{"compound": "LuHfCr7", "space_group": "R-3m, no. 166", "method": "DFT-PBE", "mean atomic volume [Å3/atom]": 14.5}
{"compound": "ordered Ta1.5Nb0.5CrN3", "space_group": "Pm, no. 6", "system": "FM spin arrangement", "method": "vdW-DF-C09", "magnetic moment [Bohr magnetons per atom]": 0.21}
{"compound": "BaPbGe2O6", "space_group": "P4/mmm, no. 123", "method": "MACE-MPA-0 (machine-learned potential)", "B0 [GPa]": 157}
{"compound": "MgSnGe2As4", "space_group": "Cm, no. 8", "method": "DFT-r2SCAN", "mean atomic volume [Å3/atom]": 25.2}
{"compound": "Mg3In2GeO8", "space_group": "Cm, no. 8", "system": "in the unit cell of Cd3In2GeO8", "method": "DFT-PBEsol", "mean NN distance [Å]": 2.043, "mean distance between the Mg site and its first-shell neighbors [Å]": 2.124}
{"compound": "cristobalite-type BAsO4", "system": "+3% isotropic strain within the (110) plane", "method": "DFT (LDA)", "strain energy Es [meV/atom]": 8.000, "direction-averaged in-plane stress σip (positive for tension) [GPa]": 3.792}
{"compound": "Co3NiGeSi3", "space_group": "Pm", "method": "DFT-PBE", "remark": "doubtful: it includes the strain energy of another functional's geometry", "heat of formation [eV/atom]": -0.43}
{"compound": "BaTiTe2H2", "space_group": "Pmm2, no. 25", "system": "+2.25% isotropic strain within the (100) plane", "method": "DFT-PBEsol", "remark": "doubtful: the gap is so narrow that the bands may be crossed or inverted", "calculated minimum direct energy gap [eV]": 0.084}
{"compound": "PdFePt3Ni3", "space_group": "P-4m2, no. 115", "method": "RPBE", "density of states within about 0.2 eV of the Fermi energy [states/eV per atom]": 0.933, "spin polarization P close to the Fermi level [%]": -46.32, "highest spin magnetic moment among all atomic sites [μ_B]": 3.136}
{"compound": "Tl2Ga2Se3Te", "space_group": "P3m1", "method": "PBE+D3(BJ)", "density [g/cm^3]": 6.643, "mean NN distance [Å]": 2.641, "a-axis length [Å]": 4.015, "lattice constant c [Å]": 16.34, "average nearest-neighbor distance at the 4-coordinate Tl site [Å]": 2.791}
{"compound": "h-BN", "space_group": "P63/mmc", "system": "+1.12% shear strain between [1-100] and [11-20]", "method": "PBE0@PBE", "calculated minimum direct energy gap [eV]": 5.555, "experimental value": "BN (hexagonal (h-BN), P63/mmc): smallest direct gap 6.45 eV (film, doped, 300 K, photocurrent excitation spectroscopy)"}
{"compound": "anti-ThCr2Si2-type Er2BiO2", "space_group": "I4/mmm, no. 139", "method": "DFT-PBEsol", "spin polarization P close to the Fermi level [%]": -95.15, "highest spin magnetic moment among all atomic sites [μ_B]": 2.690}
{"compound": "Re2CoGa", "space_group": "Fm-3m, no. 225", "method": "DFT-PBE", "calculated electronic band gap [eV]": 0.00}
{"compound": "ordered Sc0.5In0.5N", "space_group": "P3m1, no. 156", "method": "rSCAN", "calculated minimum direct energy gap [eV]": 1.940}
{"compound": "MnCoPb", "space_group": "F-43m, no. 216", "system": "in the unit cell of MnCoSb", "method": "DFT-PBEsol", "mean NN distance [Å]": 2.538, "average nearest-neighbor distance at the 8-coordinate Pb site [Å]": 2.538}
{"compound": "Cr3GaO", "space_group": "Pm-3m", "system": "on the lattice of Cr3GaN", "method": "DFT-PBEsol", "highest spin magnetic moment among all atomic sites [μ_B]": 0.000, "Poisson's ratio (Hill)": 0.288, "longitudinal wave speed cL in a polycrystal [km s⁻¹]": 7.478, "shear sound speed (polycrystalline) [km s⁻¹]": 4.083, "θD^el [K]": 613.7}
{"compound": "RhCo", "space_group": "R-3m, no. 166", "system": "+2.4% isotropic strain within the (11-20) plane", "method": "DFT-PBE", "out-of-plane strain ε⊥ for the (11-20) orientation [%]": -1.324}
{"compound": "HfPtSe4", "space_group": "P2/m", "system": "-2% biaxial strain in the (100) plane", "method": "PET-OMat-S+D3(BJ) (machine-learned potential)", "mean atomic volume [Å3/atom]": 22.2}
{"compound": "Sc2InGaO6", "space_group": "R3", "system": "-2% uniaxial strain along [0001]", "method": "DFT-PBEsol", "electron band mass [m_0]": 0.39}
{"compound": "zinc blende CdS", "system": "+2% [111] uniaxial strain, lateral dimensions fixed", "method": "DFT-PBE", "calculated minimum direct energy gap [eV]": 0.965, "experimental value": "unstrained CdS (zincblende, F-43m): band gap 2.53 eV (0 K, direct)"}
{"compound": "ordered Hg0.5Cd0.5Se0.25S0.25Te0.5", "space_group": "Pmm2, no. 25", "method": "PET-OMAD-S (machine-learned potential)", "lowest optical phonon frequency at Γ (imaginary shown as negative) [cm⁻¹]": 15.06}
{"compound": "ZrVCN", "space_group": "P4/mmm, no. 123", "system": "in the unit cell of ZrNbCN", "method": "MACE-MPA-0 (machine-learned potential)", "B0 [GPa]": 175}
{"compound": "BaPbHf2O6", "space_group": "Pmm2, no. 25", "method": "DFT-PBE", "calculated electronic band gap [eV]": 3.57}
{"compound": "PdNiGe", "space_group": "P3m1, no. 156", "system": "+0.8% isotropic strain within the (0001) plane", "method": "MACE-MPA-0 (machine-learned potential)", "mean atomic volume [Å3/atom]": 14.3}